Simulation summary

According to GFN1-xTB (tight binding), GaAlPAs in R3m has a cell volume per atom of 22.2 A^3/atom.
According to rev-vdW-DF2, B2NP in P-6m2 has a cell volume per atom of 13.2 A^3/atom.
At the PET-OMAD-S (machine-learned potential) level, SrMgSi in P4/nmm shows a cell volume per atom of 25.1 A^3/atom.
According to GFN1-xTB (tight binding), In5P2As3 in R3m has a cell volume per atom of 27.4 A^3/atom.
At the PET-OMAD-S+D3(BJ) (machine-learned potential) level, HfSSe in P3m1 (-0.5% equibiaxial strain in (0001)) shows a cell volume per atom of 21.2 A^3/atom.
At the EAM (force field) level, CoNi2Fe2 in R3m shows a cell volume per atom of 11.2 A^3/atom.
According to PET-MAD-S 1.6 (machine-learned potential), SnGe2C3 in Imm2 has a cell volume per atom of 13.2 A^3/atom.
At the DFT-PBE level, Ge5Si9 in R3m (-3% equibiaxial strain in (10-10)) shows a cell volume per atom of 20.6 A^3/atom.
At the PET-OMat-S (machine-learned potential) level, Pd3IrPt2Ge3 in Pm shows a cell volume per atom of 15.6 A^3/atom.
According to DFT-PBEsol, ZrSi3O8 in P-4m2 (-3% equibiaxial strain in (001)) has a cell volume per atom of 19.6 A^3/atom.
At the PET-OMAD-S (machine-learned potential) level, cadmium diphosphide in I4122 shows a cell volume per atom of 21.8 A^3/atom. In experiments on CdP2 (Pna21), the volume is 23.07 Å³/atom (diffraction).
According to DFT-PBE, Dy3Ni6Si2 in Im-3m has a cell volume per atom of 15.2 A^3/atom.
At the DFT-r2SCAN level, aluminum (pressure: 6 GPa) shows a cell volume per atom of 15.0 A^3/atom. Measurements on Al (Fm-3m) at ambient pressure find a volume of 16.41 Å³/atom (diffraction).
At the RPBE level, fct CoPt shows a cell volume per atom of 13.8 A^3/atom. In experiments on it, the volume is 13.34 Å³/atom (diffraction).
At the PET-OMat-S (machine-learned potential) level, In4SbAlAs5P in Cm shows a cell volume per atom of 28.8 A^3/atom.
According to rigid-ion Morse (force field), Zn2TiGeO6 in R3 has a cell volume per atom of 9.8 A^3/atom.
At the DFT (LDA) level, SiGe3 in Cmcm shows a cell volume per atom of 21.8 A^3/atom.
According to SCAN, Na4Br3Cl in Pm-3m (-1% equibiaxial strain in (001)) has a cell volume per atom of 24.1 A^3/atom.
According to DFT-PBEsol, Ir4GeSi3 in R3 has a cell volume per atom of 13.5 A^3/atom.
At the DFT-PBE level, TaTi3Si2Ge2 in Pmmm (+4.5% uniaxial deformation along [010]) shows a cell volume per atom of 16.2 A^3/atom.
At the DFT-PBEsol level, Ba2TiZrO6 in P4/mmm (at 6 GPa) shows a cell volume per atom of 13.2 A^3/atom.
According to DFT-PBE, T-La2CuO4 in I4/mmm (+2% biaxial strain in the (001) plane) has a cell volume per atom of 14.0 A^3/atom. Experimentally, unstrained La2CuO4 (Cmce) has a volume of 13.63 Å³/atom (diffraction).
At the r²SCAN+D3(BJ) level, SiGe3C4 in P-43m shows a cell volume per atom of 11.4 A^3/atom.
According to DFT-PBE, zinc-blende aluminum phosphide has a cell volume per atom of 20.9 A^3/atom.
At the DFT-PBEsol level, GaC2N in Pmm2 shows a cell volume per atom of 8.3 A^3/atom.
According to DFT-PBE, TaVS5 in Pm has a cell volume per atom of 22.2 A^3/atom.
According to r²SCAN+rVV10, rock-salt SnSe in Fm-3m has a cell volume per atom of 26.8 A^3/atom. Measurements on it find a volume of 27.27 Å³/atom (diffraction).
At the vdW-DF level, rhombohedral bismuth (-1.5% equibiaxial strain in (0001)) shows a cell volume per atom of 41.0 A^3/atom. Experimentally, unstrained Bi (R-3m) has a volume of 34.99 Å³/atom (4 K, diffraction).
According to DFT-PBEsol, cooperite (platinum(II) sulfide) (+0.75% equibiaxial strain in (001)) has a cell volume per atom of 18.5 A^3/atom. When unstrained PtS (P42/mmc) is measured, the volume is 18.36 Å³/atom (diffraction).
According to DFT-PBEsol, Mg2STe in R3m has a cell volume per atom of 27.5 A^3/atom.
At the PET-MAD-S 1.6 (machine-learned potential) level, Al2PSb in R3m shows a cell volume per atom of 24.8 A^3/atom.
At the BLYP level, ZrTiN2 in R-3m shows a cell volume per atom of 11.3 A^3/atom.